Simulation summary

r2SCAN+rVV10 run on CsCu2ScBr6 (P1) finished: volume per atom = 29.0 Å^3/atom
r²SCAN run on tetragonal Lu3BiV4O16 (lutetium bismuth vanadium oxide) (No. 115) finished: volume per atom = 13.1 Å^3/atom
r²SCAN run on tetragonal Ba2LuCu3O6 (barium lutetium copper oxide) (No. 123) finished: volume per atom = 14.5 Å^3/atom; vs observed: volume 14.55 Å³/atom (diffraction)
r2SCAN+rVV10 run on La3AsS3 (C2) finished: volume per atom = 24.6 Å^3/atom